DFT results

alpha-WSnO4 | HSE06 hybrid DFT | calculated VBM–CBM gap: 2.11 eV; vs experiment: band gap = 1.7 eV (α, orthorhombic)
SnIn2MgAs4 (space group No. 121) | r2SCAN+rVV10 | density ρ: 5.03 g/cm^3 | signed distance to the hull of all other phases (positive above): 0 meV/atom | atomization energy per atom: 3.23 eV atom⁻¹
In32P31N (space group P-43m) | r2SCAN+rVV10 | shear modulus of elasticity: 34 GPa | E: 88 GPa
FeBi2O6 (space group No. 136) | r2SCAN+rVV10 | maximum local magnetic moment: 3.71 μB | saturation magnetization: 0.00 T | absolute spin polarisation at the Fermi level: 0.00 % | energy of the lowest non-ferromagnetic order relative to the ferromagnetic state: -7 meV per magnetic atom
IrTi11B24 (space group No. 166) | r2SCAN meta-GGA | shear modulus of elasticity: 237 GPa | E: 545 GPa
InZr8 (space group No. 63) | r2SCAN+rVV10 | calculated VBM–CBM gap: 0.00 eV
InTe (space group P63/mmc) | HSE06+D3 | calculated smallest direct gap: 1.08 eV | bandgap calculated with spin–orbit coupling (SOC): 0.70 eV | density ρ: 5.93 g/cm^3 | signed distance to the hull of all other phases (positive above): -18 meV/atom; vs experiment: InTe (I4/mcm): density = 6.29 g/cm³ (298 K); InTe (P63/mmc): band gap = 1.8 eV (film, 2 layers, scanning tunnelling spectroscopy), band gap = 2.1 eV (film, 1 layer, scanning tunnelling spectroscopy)
Ir5FeMg2B2 (space group No. 127) | r2SCAN+rVV10 | shear modulus of elasticity: 126 GPa | E: 323 GPa
rhombohedral Al4C3, (0001) surface plane | r2SCAN+rVV10 | γ_surf: 1.40 J m-2
Sr4Zr3O10 (space group Fmm2) | r2SCAN meta-GGA | formation energy per atom: -3.49 eV atom⁻¹
defect chalcopyrite Al2HgTe4 | HSE06 hybrid DFT | calculated smallest direct gap: 1.93 eV | bandgap calculated with spin–orbit coupling (SOC): 1.64 eV | density ρ: 5.52 g/cm^3 | signed distance to the hull of all other phases (positive above): -19 meV/atom; vs experiment: density = 5.81 g/cm³ (defect chalcopyrite, structure assignment marked uncertain)
Ni2MgYGe2 (space group No. 164) | GGA-PBEsol | density ρ: 6.51 g/cm^3 | density of states at the Fermi level: 0.53 per eV per atom